B1 scandium mononitride, -1.5% biaxial strain in the (110) plane by PET-OMat-S (machine-learned potential) -> lowest optical phonon at the zone centre (negative if imaginary) 279.5 cm⁻¹
K3Ta2BiO9 (space group P-3m1, #164) by HISS -> volume 12.9 Å³ per atom
Cs2K2Mg4SbAs3 (space group I4mm, #107) by mTASK -> calculated band gap 3.33 eV
MgYNO (space group Pmc21, #26) by DD-r2SCANH -> calculated smallest direct gap 3.391 eV
GaSF (space group R3m, #160), at 6 GPa by DFT-LDA (remark: without LO-TO splitting) -> top optical phonon 616 cm⁻¹
Cs2AgAs (space group Cmcm) by r2SCAN+D4 (remark: without LO-TO splitting) -> top optical phonon 215 cm⁻¹
BiSb3 (space group R-3m, #166) by SOGGA (remark: without LO-TO splitting) -> top optical phonon 133 cm⁻¹
FeGa2Se4 (space group P-42m, #111) by r2SCAN meta-GGA (remark: not the ground state; without LO-TO splitting) -> top optical phonon 270 cm⁻¹
MnPt5 (space group Cmmm, #65) by MS-B86bl (remark: doubtful: it includes the strain energy of another functional's geometry) -> energy of formation -0.32 eV per atom
RuIr (space group P4/nmm, #129) by PBEsol+DMFT -> largest lasting moment of a d shell in the paramagnet 0.121 μB, largest instantaneous moment of a d shell 1.588 μB, mass enhancement of the quasiparticles 1.112
Mg6S5Se (space group P-3m1) by r2SCAN meta-GGA -> hole mass (harmonic mean over directions) 0.549 m_e
K3H2F (space group Immm, #71) by GGA-PBEsol (remark: without LO-TO splitting) -> top optical phonon 689 cm⁻¹
Y6In3PN2 (space group C2/m, #12), on the lattice of Sc6In3PN2 by r2SCAN meta-GGA (remark: without LO-TO splitting) -> top optical phonon 496 cm⁻¹
Fe2CoSi (space group I-4m2, #119) by GGA-PBEsol -> net moment 1.22 μB per atom [lab value: Fe2CoSi (inverse Heusler Xa (Hg2CuTi type), F-43m): saturation moment per atom = 1.248 μB]
Hf2Al (space group I4/mcm, #140) by MS-B86bl -> density of states within about 0.4 eV of the Fermi level 1.061 states/eV per atom
Ag3Al5 (space group Amm2, #38) by BEEF-vdW -> energy of formation 0.02 eV per atom
Zn2Si (space group R-3m, #166) by HSE06 hybrid DFT -> density of states within about 0.2 eV of the Fermi level 0.260 states/eV per atom
Fr3CsBr4Cl4 (space group Amm2) by r2SCAN meta-GGA -> calculated smallest direct gap 2.721 eV
Ta2NbAsN2 (space group Amm2, #38) by LDA (VWN) -> density of states within about 0.2 eV of the Fermi level 0.089 states/eV per atom
TiSe2 (titanium diselenide) (space group Pbcn, #60), -2.4% biaxial strain in the (001) plane, other dimensions held by GFN1-xTB (tight binding) (remark: doubtful: it relaxed to a cell whose proportions differ from the given one's by over 8%) -> calculated band gap 0.00 eV [lab value: unstrained TiSe2 (P-3m1): band gap = 0.07 eV]
YZr2N3 (space group I4/mmm, #139), +1% biaxial strain in the (001) plane by SevenNet-0 (machine-learned potential) (remark: without LO-TO splitting) -> top optical phonon 473 cm⁻¹
ordered Mg1.25Cd0.75C (space group P-43m, #215) by GW (G₀W₀@HSE06) -> calculated band gap 0.75 eV
ordered Ba0.5Sr0.5Te (space group P4/mmm, #123), at 1 GPa by PET-OMAD-S (machine-learned potential) -> mean lattice thermal conductivity at 300 K 6.128 W/(m K), lattice thermal conductivity across the c axis at 300 K 6.490 W/(m K), lattice thermal conductivity along the c axis at 300 K 5.404 W/(m K), mean lattice thermal conductivity at 300 K with a single isotope of each element 6.228 W/(m K)
Ta2Nb7 (space group C2/m), +1% biaxial strain in the (100) plane by HSE12s -> volume 18.0 Å³ per atom